Calculated properties

According to PET-MAD-S 1.6+D3(BJ) (machine-learned potential), post-perovskite magnesium metagermanate [#63] has a V/N of 9.0 Å3/atom. Experiment gives MgGeO3 (C2/c) a volume of 10.88 Å³/atom (293 K, diffraction).
At the r2SCAN+D3(BJ)-ATM level, CuCN [R3m] (remark: doubtful: it relaxed to a cell whose proportions differ from the given one's by over 8%) shows a V/N of 15.3 Å3/atom.
At the DFT-PBEsol level, InTaF6 [R-3] shows a V/N of 25.4 Å3/atom.
According to DFT-PBEsol, ZnPd$_{2}$Cr [#69] has a V/N of 13.9 Å3/atom.
At the DFT-r2SCAN level, ordered Ti$_{0.5}$Hf$_{0.5}$VN$_{2}$ [#156] shows a V/N of 11.3 Å3/atom.
At the DFT-HSE06 level, Fe3Ni2 [C2/m] shows a V/N of 11.9 Å3/atom.
According to PET-MAD-S 1.6+D3(BJ) (machine-learned potential), LuHAt$_{2}$ [#194] (at 4 GPa) has a V/N of 24.5 Å3/atom.
At the SevenNet-0 (machine-learned potential) level, TiNbCoSi2 [I-4m2] (at 7.5 GPa) shows a V/N of 14.5 Å3/atom.
According to PET-OMat-S (machine-learned potential), CoYLa [#71] (+1.6% uniaxial strain along [100]) has a V/N of 26.4 Å3/atom.
At the DFT-PBEsol level, Cu$_{3}$Rh$_{2}$Mo$_{3}$ [#38] shows a V/N of 13.6 Å3/atom.
According to optB88-vdW, MgBa$_{3}$O [#221] (-1% biaxial strain in the (001) plane) has a V/N of 34.0 Å3/atom.
At the rev-vdW-DF2 level, LaSc2Ga3 [P4/mmm] (-0.8% biaxial strain in the (001) plane) shows a V/N of 20.7 Å3/atom.
According to DFT-HSE06, BiGaO2S [P4mm] has a V/N of 16.1 Å3/atom.
At the GFN1-xTB (tight binding) level, Pd [Fm-3m] (+1.6% uniaxial strain along [111]) shows a V/N of 15.8 Å3/atom. Experimentally, unstrained Pd (Fm-3m) has a volume of 14.75 Å³/atom (diffraction).
At the rMS-RPBEl level, Zr$_{3}$Te$_{2}$Se [#155] shows a V/N of 22.7 Å3/atom.
At the DFT-HSE06 level, Zn$_{2}$BeMnO$_{4}$ [#121] shows a V/N of 10.7 Å3/atom.